Simulation summary

InTe (P-6m2), sheet, 1 layer by LDA → calculated VBM–CBM gap 1.53 eV [observed: InTe (P63/mmc): band gap = 2.1 eV (film, 1 layer, scanning tunnelling spectroscopy)]
In4GaAlAs6 (P1), neutral In vacancy (site 3 of 4), 24-atom cell, from the pure elements by PBE (remark: doubtful: it includes the strain energy of another functional's geometry) → formation energy E_f 2.12 eV
Bi2Sb2STe5 (C2/m, monoclinic) by rVV10 (remark: doubtful: it includes the strain energy of another functional's geometry) → formation energy per atom -0.17 eV atom⁻¹
cobalt silver arsenide (CoAgAs2) (P-3m1, trigonal), (11-20) facet, 3.8 Å thin film by PBE → electronic density of states near the Fermi level (within about 0.2 eV) 0.775 states/eV per atom
sinoite (Si2N2O) by HSE06@PBE → calculated maximum gap around the Fermi energy 6.399 eV, calculated energy gap between occupied and unoccupied states 6.399 eV
lithium aluminum gallium oxide (Li4Al3GaO8) (P1, triclinic) by SevenNet-l3i5 (machine-learned potential) → V/N 10.6 Å³ per atom
GeC3 (P-4m2, tetragonal) by PET-OMat-S (machine-learned potential) → isotropic shear modulus μ (Hill approximation) 207.8 GPa, E_VRH 487.1 GPa, elastic stiffness coefficient c11 534.6 GPa, elastic stiffness coefficient c12 38.41 GPa, elastic stiffness coefficient c13 123.3 GPa, elastic stiffness coefficient c33 609.2 GPa
Li15Si4 (I-43d), neutral Li vacancy (12-fold site), 38-atom cell, Li-rich by PET-OMAD-S (machine-learned potential) → formation energy E_f 1.35 eV